Computed values

When neutral antisite Mo on the Te sublattice (site 2 of 5) in Mo3WSe3Te5 in P1 (pure-element reservoirs, 24-atom supercell) is calculated with r²SCAN+rVV10, the E_f is 4.27 eV. We ran DFT-HSE06 on a (010) film of CuPt6Co5 (approximately 11 Å in thickness, {110}-oriented in the parent tetragonal frame, nickel in place of the outermost cobalt) and found that its calculated band-gap energy is 0.00 eV. When a neutral Sb vacancy (site 3 of 3) in GaAl3AsSb3 in P3m1 (32-atom cell) is calculated with DFT-HSE06, the calculated electronic gap between occupied and empty levels is 0.000 eV, the total spin magnetic moment of the cell is 1 μB and the highest spin moment of any atom is 0.059 μB. We ran DFT-PBEsol on InBr in Cmcm and found that its cell parameter a is 4.472 Å, its lattice parameter b is 12.03 Å and its c lattice constant is 4.499 Å. Measurements on it find a = 4.46, b = 12.39, c = 4.73 Å (diffraction, on the paper's own axes). We ran r²SCAN+rVV10 on a neutral vacancy on the C sublattice (next to 1 Fe) in FeY2C2 in C2/m (30-site supercell) and found that its D(E) averaged from about 0.4 eV below to about 0.4 eV above EF is 0.503 states/eV per atom, its spin polarisation near the Fermi level is -25.97 %, its total spin magnetic moment of the cell is 8.928 μB and its highest spin moment of any atom is 2.252 μB. We ran DFT-PBEsol on Hf3Zr5Au8In4 in Amm2 and found that its polycrystalline P-wave velocity is 4.211 km s⁻¹, its aggregate shear-wave velocity VS is 2.205 km s⁻¹ and its Debye temperature from elastic constants is 271.9 K. We ran optB88-vdW on the (11-20) face of Sn2Ge3C in P3m1 (slab thickness = 5.9 Å) and found that its workfunction is 4.49 eV. We ran DFT-r2SCAN on GaZnIr2 in Cmmm and found that its Debye temperature from elastic constants is 362.1 K. When the (010) face of HgGeSe in P21/m (slab thickness = 7.9 Å) is calculated with DFT-HSE06, the calculated min. direct gap is 1.130 eV. When the (11-20) face of ZrSnBr6 in R-3 (slab thickness = 6.8 Å) is calculated with rMS-RPBEl, the VBM depth below vacuum is 6.67 eV. We ran PBEsol+DMFT on the (001) face of SnTi4Te8 in F-43m (slab thickness = 5.6 Å) and found that its largest lasting magnetic moment of any d shell in the paramagnetic regime is 0.352 μB and its maximum equal-time d-shell moment is 1.612 μB. We ran DFT-HSE06 on a (100) film of IrY2Si2 (ca. 13 Å thick, in the ordered crystal's own setting, outermost Y sites occupied by Sc) and found that its D(E) averaged from about 0.2 eV below to about 0.2 eV above EF is 0.457 states/eV per atom. When the (001) face of Al3Ga2Zr in C2/c (slab thickness = 11.7 Å) is calculated with DFT (LDA), the D(E) averaged from about 0.2 eV below to about 0.2 eV above EF is 0.348 states/eV per atom. When Pt3Mg in Cmmm is calculated with DFT-HSE06, the bulk modulus B is 206 GPa. We ran DFT-PBEsol on Li replacing Mg in NiPt9Mg2 in P4/mmm (substitution level 1/8) (remark: doubtful) and found that its total spin magnetic moment of the cell is 0.128 μB. We ran DFT (LDA) on CuAuTiHf in P4mm (remark: doubtful: it includes the strain energy of another functional's geometry) and found that its formation energy is -0.33 eV per atom. When a neutral vacancy on the Br sublattice (site 2 of 2) in AgNa2SbBr6 in R3 (30-site supercell) is calculated with DFT-r2SCAN, the total spin magnetic moment of the cell is 1 μB and the highest spin moment of any atom is 0.413 μB. When HfGe3Si2N8 in R3m is calculated with DFT-r2SCAN, the cell parameter a is 5.839 Å and the c lattice constant is 14.19 Å. We ran DFT-PBEsol on Cu2ZnAl2 in Pmmn and found that its D(E) averaged from about 0.2 eV below to about 0.2 eV above EF is 0.231 states/eV per atom, its arithmetic mean of the Voigt and Reuss shear moduli is 52.34 GPa, its E_Hill is 136.1 GPa, its νH is 0.300, its polycrystalline P-wave velocity is 5.656 km s⁻¹ and its aggregate shear-wave velocity VS is 3.022 km s⁻¹. When Ga substituting for Al in TiTaAl2 in P4/mmm (1 in 16) is calculated with BEEF-vdW, the D(E) averaged from about 0.4 eV below to about 0.4 eV above EF is 0.623 states/eV per atom. We ran LAK on a neutral vacancy on the Ra sublattice in MnRa2F6 in P-3m1 (27-site supercell) (remark: doubtful: the cell's symmetry or starting geometry may have kept it from a lower structure) and found that its highest spin moment of any atom is 4.029 μB. We ran DFT (LDA) on BaSr2Te2S in C2/c (remark: doubtful) and found that its conduction-band effective mass is 0.39 mₑ. When the (110) surface of BaAg2SiSe2Te2 in Fmm2 (14.5 Å film) is calculated with DFT-r2SCAN, the surface energy γ is 0.22 J/m2. We ran rev-vdW-DF2 on WIrO4 in Cmmm (remark: doubtful: it includes the strain energy of another functional's geometry) and found that its formation energy is -1.53 eV per atom.